K4SiGeP4 (I222) by HSE06 hybrid DFT → theoretical minimum vertical band gap 2.286 eV
Mg4SSe3 (Pm-3m), -0.5% [001] uniaxial strain by HSE06 hybrid DFT → theoretical minimum vertical band gap 2.794 eV
Mg3Zn2Se5 (I-4m2), +2% uniaxial strain along [110] by HISS → theoretical minimum vertical band gap 3.378 eV
SnGe3S4 (Pm), keeping the SnGe3Se4 lattice by TASK → theoretical minimum vertical band gap 2.275 eV; vs measured: Ge0.75Sn0.25S (Pnma): smallest direct gap = 1.43 eV (nanostructure, diffuse reflectance)
In2Ga2AlAs5 (R3m) by r2SCAN+SOC → theoretical minimum vertical band gap 0.253 eV
ZnGa2GeN4 (Pmm2) by TASK → theoretical minimum vertical band gap 1.401 eV; vs measured: ZnGa2GeN4 (alloy, P63mc): band gap = 3.02 eV
Ra3SrTe4 (Cmmm) by HSE06 hybrid DFT → theoretical minimum vertical band gap 2.542 eV
hydrogen (H) (Pa-3), at p = 2 GPa by SCAN+rVV10 → theoretical minimum vertical band gap 10.20 eV; vs measured: H2 (P63/mmc) at ambient pressure: band gap = 14.5 eV (vacuum-ultraviolet absorption)
W2Ta2O11 (R-3m) by HSE06+D3 → theoretical minimum vertical band gap 4.293 eV
zinc-blende CdS (F-43m) by r2SCAN meta-GGA → theoretical minimum vertical band gap 1.543 eV; vs measured: band gap = 2.42 eV (sphalerite, 298 K)
copper nitride (Cu3N) (Pm-3m), (110) in-plane biaxial strain of +1.6% by HISS → theoretical minimum vertical band gap 2.008 eV, strain energy 3.728 meV/atom, ⟨σ∥⟩ (tension positive) 2.663 GPa; vs measured: Cu3N (cubic anti-ReO3, Pm-3m): smallest direct gap = 1.68 eV (film, 300 K, FTIR transmission and reflection)
Al3P2As (Imm2) by HSE06 hybrid DFT → theoretical minimum vertical band gap 2.311 eV